## BrLuO (space group P4/nmm)
r²SCAN+rVV10 results
ρ: 7.74 g/cm^3
energy above the convex hull of competing phases: 13 meV/atom
cohesive energy (E_coh): 6.15 eV per atom

## Ba6Dy3GaO12 (space group P2/c)
HSE06 hybrid DFT results
V/N: 16.9 Å³ per atom

## O7P2V (space group P21)
r²SCAN+U results
ρ: 2.97 g/cm^3

## Na5InS4 (space group I-42d)
r2SCAN meta-GGA results
ρ: 2.22 g/cm^3
energy above the convex hull of competing phases: 161 meV/atom
cohesive energy (E_coh): 3.03 eV per atom

## CoGeMg (space group P4/nmm), spin polarisation off
r2SCAN meta-GGA results
V/N: 15.2 Å³ per atom

## AlBe2CN (space group R3m)
r²SCAN+rVV10 results
formation energy from the elements: -0.70 eV per atom

## K5Ti3O8 (space group P-1)
r²SCAN+rVV10 results
maximum local magnetic moment: 0.38 μ_B
magnetization: 0.00 T
energy change from FM to the most stable non-FM ordering: -2 meV per magnetic atom

## FeMnPd2 (space group P4/mmm)
r2SCAN meta-GGA results
calculated energy band gap: 0.00 eV

## InO3Y (space group P63/mmc)
r2SCAN meta-GGA results
ρ: 5.91 g/cm^3
energy above the convex hull of competing phases: 26 meV/atom
cohesive energy (E_coh): 5.84 eV per atom

## Eu2HfO5 (space group Imm2)
DFT (PBEsol) results
PBEsol bandgap without the f bands for the valence state in the Hubbard-I approximation: 3.1 eV

## KLiO (space group C2/c)
DFT (PBE) results
calculated energy band gap: 2.12 eV

## Rb3S4Ta (space group I-43m)
an optimally tuned hybrid (PBE-based, with a spin-orbit correction) results
calculated difference between the minimum direct gap and the fundamental gap with the optimally tuned hybrid functional: 0.00 eV

## pyrite-type MnTe2
r²SCAN+rVV10 results
formation energy from the elements: -0.41 eV per atom
experiment: formation enthalpy -124.7 kJ/mol, or -0.4308 eV/atom (powder, 298 K, EMF with liquid electrolyte)

## GaLiO2 (space group Cmc21), spin polarisation off
r2SCAN meta-GGA results
ρ: 5.01 g/cm^3
cohesive energy (E_coh): 4.67 eV per atom
experiment: GaLiO2 (phase not stated): density 4187 kg/m³ (single crystal, orthorhombic 2mm)

## STi (space group P-6m2)
DFT (PBE) results
K_0: 141 GPa

## glaserite-type K3O8V2Y
an optimally tuned hybrid (PBE-based, with a spin-orbit correction) results
calculated difference between the minimum direct gap and the fundamental gap with the optimally tuned hybrid functional: 0.11 eV

## spinel Co2O4Si
r²SCAN+U+rVV10 results
maximum spin polarization of the current over all directions: 0.0 %
maximum altermagnetic splitting ΔE_max: 0.00 eV
average altermagnetic spin splitting: 0.000 eV
E(lowest non-altermagnetic order) − E(lowest altermagnetic order): -12.4 meV per magnetic atom

## Cu2ZnAl2 (space group P-3m1)
r2SCAN meta-GGA results
V/N: 14.4 Å³ per atom

## BrMg2RbSe2 (space group Imm2)
r²SCANh results
net magnetization: 0.00 μ_B/atom

## Be3CuNa2P3 (space group Cmcm)
r²SCAN+rVV10 results
calculated energy band gap: 0.23 eV

## CrLa2O6Y (space group P21/c)
r²SCAN+U results
ρ: 6.32 g/cm^3
energy above the convex hull of competing phases: 48 meV/atom

## ClErH (space group R-3m)
rev-vdW-DF2 results
ρ: 6.40 g/cm^3
energy above the convex hull of competing phases: -61 meV/atom
DOS at E_F: 0.17 per eV per atom

## Cl7KTaV (space group P42/mmc)
r²SCAN+rVV10 results
formation energy from the elements: -1.77 eV per atom

## InMnPdRh (space group I-4m2)
r²SCAN+rVV10 results
maximum local magnetic moment: 4.09 μ_B
magnetization: 0.00 T
magnitude of the spin polarisation of the Fermi-level density of states: 0.0 %
energy change from FM to the most stable non-FM ordering: -49 meV per magnetic atom